DFT results

DFT-r2SCAN predicts that MoMg3 in No. 63 has a maximum local moment m_max of 1.98 Bohr magnetons, a spontaneous magnetization of 0.00 T, an absolute DOS spin polarization at EF of 0.00 % and an energy advantage of parallel spin alignment over the best alternative arrangement of -45 meV per magnetic atom. DFT-r2SCAN predicts that TiSc2SrS6 in No. 19 has a calculated direct band gap of 1.28 eV. DFT-r2SCAN predicts that ThC in No. 160 has a compression modulus of 138 GPa. When ThC (Fm-3m) is measured, the bulk modulus is 109 GPa. r2SCAN+U predicts that CuPbO2 in No. 74 has a largest altermagnetic band splitting of 0.31 eV, an average altermagnetic spin splitting of 0.054 eV and an energy of the lowest non-altermagnetic order relative to the lowest altermagnetic order of 9.5 meV per magnetic atom. DFT-r2SCAN predicts that ZnAu6Mn in No. 191 has a ρ_calc of 15.15 g/cm3, a decomposition energy (negative if stable) of 147 meV per atom, an E_coh of 3.20 eV/atom and a total density of states (TDOS) at EF of 0.33 per eV per atom. DFT-r2SCAN predicts that Li5BiO in Cmme has a formation energy per atom of -1.1 eV/atom. r2SCAN+U gives HfCo2ZnO6 in No. 33 a total magnetic moment per atom of 0.0 μB per atom. DFT-r2SCAN predicts that Sn4CoLa2 in No. 38 has a V/N of 27 Å^3/atom. DFT-r2SCAN gives GaBi3Se6 in No. 11 a V/N of 30 Å^3/atom. r2SCAN+rVV10 predicts that TiGa2MgO6 in No. 13 has a ρ_calc of 4.94 g/cm3, a decomposition energy (negative if stable) of 15 meV per atom and an E_coh of 5.70 eV/atom. DFT-r2SCAN gives ordered In0.5Al1.5O3 in No. 29 a V/N of 10 Å^3/atom. DFT-r2SCAN predicts that BeP2 in No. 141 has a V/N of 16 Å^3/atom. r2SCAN+rVV10, quasi-harmonic to first order predicts that Hg5Pd3Te in No. 115 has a r2SCAN-calculated average linear thermal expansivity at room temperature of 14.6 ppm/°C, a r²SCAN mean coefficient of linear thermal expansion (CLTE) between 300 and 1000 K of 14.9 ppm/°C, an average Grüneisen parameter at room temperature (r2SCAN) of 2.01 and a (∂P/∂T)_V at room temperature (r2SCAN) of 3.70 MPa/K. DFT-r2SCAN predicts that Sn3Mn5Zr2 in No. 160 has a ρ_calc of 7.25 g/cm3, a decomposition energy (negative if stable) of 124 meV per atom, an E_coh of 3.89 eV/atom and a total density of states (TDOS) at EF of 0.37 per eV per atom. DFT-r2SCAN gives Sn8Ca in No. 164 a formation energy per atom of -0.1 eV/atom. r2SCAN+U gives VMnO3 in No. 9 a calculated VBM–CBM gap of 0.7 eV. DFT-r2SCAN predicts that WZr in No. 150 has a V/N of 20 Å^3/atom. DFT-r2SCAN predicts that AlScCa3Sb4 in No. 161 (no spin) has a ρ_calc of 4.26 g/cm3 and an E_coh of 3.66 eV/atom. DFT-r2SCAN predicts that Zn3Ta in No. 225 (no spin) has a V/N of 15 Å^3/atom. DFT-r2SCAN predicts that VCuRb2O4 in No. 15 has a V/N of 20 Å^3/atom. G0W0 with spin-orbit coupling gives ilmenite-type BiNaO3 a calculated VBM–CBM gap of 3.0 eV. As measured, it has an optical gap of 2.6 eV (at an unstated temperature). DFT-r2SCAN gives OsCa2H6 in No. 225 a compression modulus of 63 GPa. DFT-r2SCAN gives NiWSi in No. 62 a V/N of 13 Å^3/atom. DFT-r2SCAN gives the (110) Re2SrBaO6 surface in No. 225 a surface formation energy of 1.5 J/m². DFT-r2SCAN predicts that ScMg2LaO5 in No. 63 has a total magnetic moment per atom of 0.0 μB per atom. DFT-r2SCAN gives LaGaO2 in R-3m a formation energy per atom of -2.7 eV/atom. DFT-r2SCAN predicts that Cu5Mn2Ba2Ge2As2 in No. 139 has a ρ_calc of 6.17 g/cm3, a decomposition energy (negative if stable) of 111 meV per atom, an E_coh of 3.76 eV/atom and a total density of states (TDOS) at EF of 0.23 per eV per atom. DFT-r2SCAN gives the (01-12) surface of Li11Ni13O32 in R32 a surface formation energy of 1.6 J/m². DFT-HSE06 predicts that WVBa2O6 in No. 225 has a formation energy per atom of -2.8 eV/atom. DFT-r2SCAN gives Ta4Si in No. 124 a formation energy per atom of 0.0 eV/atom. DFT-r2SCAN gives Ir2RuO6 in No. 136 a maximum local moment m_max of 0.55 Bohr magnetons, a spontaneous magnetization of 0.03 T, an absolute DOS spin polarization at EF of 3 % and an energy advantage of parallel spin alignment over the best alternative arrangement of 11 meV per magnetic atom. DFT-r2SCAN gives Sr2Gd2O5 in Pbam a formation energy per atom of -3.4 eV/atom.